Calculated properties

orthorhombic In2O3 (space group Pbca) | PBE0 | theoretical minimum direct band gap: 3.355 eV [measured: In2O3 (cubic, Ia-3): band gap = 2.8 eV (direct)]
3C-SiC (space group F-43m), +1.5% shear strain between [001] and [110] | HSE06@PBE | theoretical minimum direct band gap: 5.646 eV [measured: unstrained SiC (cubic, F-43m): smallest direct gap = 6.0 eV (300 K)]
trigonal ordered In0.5Al0.5N (space group P3m1) | GW (G₀W₀@PBE) | theoretical minimum direct band gap: 1.698 eV [measured: In0.5Al0.5N (alloy, wurtzite, P63mc): optical gap = 2.56 eV (film, sputtered on sapphire, degenerate n-type 10^20-10^21 cm-3, Burstein-Moss shifted)]
cubic SrTiO3 (space group Pm-3m) | HSE06 | theoretical minimum direct band gap: 3.742 eV [measured: smallest direct gap = 3.74 eV (photoelectrolysis quantum efficiency)]
delafossite InCuO2 (space group R-3m) | HSE06 | theoretical minimum direct band gap: 2.407 eV
β-GaAlO3, +1.8% shear strain between [010] and [001] | PBE | theoretical minimum direct band gap: 3.454 eV [measured: GaAlO3 (alloy, R-3c): band gap = 6.45 eV (film, XPS energy-loss onset)]
monoclinic B4N3P (space group Cm), +3.6% shear strain between [010] and [100] | GFN1-xTB (tight binding) | theoretical minimum direct band gap: 3.329 eV
orthorhombic Si2GeO6 (space group C222), +0.75% biaxial strain in the (001) plane | HSE06@PBE | theoretical minimum direct band gap: 6.621 eV
orthorhombic SnSi2Ge3 (space group Imm2), +2.4% biaxial strain in the (001) plane, other dimensions held | r²SCAN | theoretical minimum direct band gap: 0.302 eV
ZrSn3S2Se6 (space group P3m1) | HSE06@PBE | theoretical minimum direct band gap: 1.568 eV
tetragonal PbZnTe2 (space group P-4m2), on the lattice of HgZnTe2 | HSE06 | theoretical minimum direct band gap: 1.700 eV
Pb2BiTaO6 (space group R-3), -1% uniaxial strain along [11-20] | HSE06@PBE | theoretical minimum direct band gap: 3.006 eV
tetragonal SnC3 (space group P-4m2), -0.8% uniaxial strain along [001] | PBE0@PBE | theoretical minimum direct band gap: 2.131 eV
tetragonal Na2Si2O5 (space group P4/mmm), +1% biaxial strain in the (100) plane, other dimensions held | PBEsol | theoretical minimum direct band gap: 2.561 eV
tetragonal Pb3ZrTi2O9 (space group P4mm) | HSE06 | theoretical minimum direct band gap: 3.347 eV
monoclinic ordered Ge0.5Si2.5N4 (space group Pm), -1.2% biaxial strain in the (001) plane | vdW-DF-cx | theoretical minimum direct band gap: 4.178 eV
monoclinic InGaO3 (space group Cm), -1.6% biaxial strain in the (010) plane | HSE06+D4 | theoretical minimum direct band gap: 3.293 eV [measured: unstrained InGaO3 (β-Ga2O3 type, C2/m): band gap = 3.3 eV (approximate)]
orthorhombic ordered Ba0.5Sr0.5Hf0.5Zr0.5O3 (space group Pmmm) | PBE0 | theoretical minimum direct band gap: 5.814 eV
tetragonal MgZrO3 (space group P4mm) | PBEsol0 | theoretical minimum direct band gap: 4.898 eV
trigonal InGaAlP3 (space group P3m1) | B3LYP | theoretical minimum direct band gap: 2.356 eV
Mg2YVO6 (space group Cc) | PBE+U | theoretical minimum direct band gap: 2.380 eV
zinc-blende GaP (space group F-43m) | LDA | theoretical minimum direct band gap: 1.891 eV [measured: smallest direct gap = 2.9 eV (0 K)]
tetragonal ordered PbZr0.5Ti0.5O3 (space group P4/mmm) | PBE+rVV10L+U | theoretical minimum direct band gap: 2.263 eV
trigonal YLuAl2O6 (space group P-3m1) | LAK | theoretical minimum direct band gap: 4.906 eV